Simulation summary

[GFN1-xTB (tight binding)] beta-silicon nitride, -2.4% uniaxial strain along [1-100]: calculated smallest direct gap = 5.299 eV; vs experiment: unstrained Si3N4 (cubic spinel, Fd-3m): band gap 4.8 eV (powder, soft X-ray absorption and emission spectroscopy)
[PBE+D4+U] CuAlH4 in Cmmm: calculated band gap = 0.00 eV
[optB88-vdW] TaWMo2Se8 in Pmm2, -2.4% biaxial strain in the (010) plane (remark: doubtful): density of states within about 0.4 eV of the Fermi level = 0.297 states/eV per atom
[DFT-HSE06] Bi3ScSe3Te3, sheet (remark: doubtful): ionization energy = 6.16 eV
[GLLB-SC] Rb2S3 in Cmc21, +0.5% biaxial strain in the (100) plane: mean electron effective mass = 0.75 m_e
[DFT-PBE] cassiterite (stannic oxide) (remark: doubtful): static dielectric constant = 12.7; vs experiment: static permittivity 12.6
[DFT-PBEsol] ZrTaC2 in R-3m, +1% uniaxial strain along [0001]: density of states within about 0.2 eV of the Fermi level = 0.286 states/eV per atom, mean Fermi velocity = 7.216 10⁵ m/s, energy relative to the unstrained cell = 1.560 meV/atom, uniaxial stress, positive in tension = 4.324 GPa
[MACE-MPA-0 (machine-learned potential)] CdB2ZrO6 in R-3: shear modulus (Hill average) = 53.06 GPa, Young's modulus (Hill average) = 139.4 GPa, elastic constant C11 = 247.3 GPa, elastic constant C12 = 100.1 GPa, elastic constant C13 = 81.82 GPa, elastic constant C33 = 146.5 GPa
[DFT-PBEsol] Cd2GeSiO6 in R3, +0.8% uniaxial strain along [0001]: calculated band gap = 1.99 eV
[DFT-PBE] PtAu2 in Cmcm (remark: doubtful): density of states within about 0.2 eV of the Fermi level = 0.390 states/eV per atom
[HSE06@PBE] zinc-blende SiGe, at 2 GPa: calculated smallest direct gap = 3.033 eV
[DFT-PBE] KNaO in F-43m: mean electron effective mass = 0.36 m_e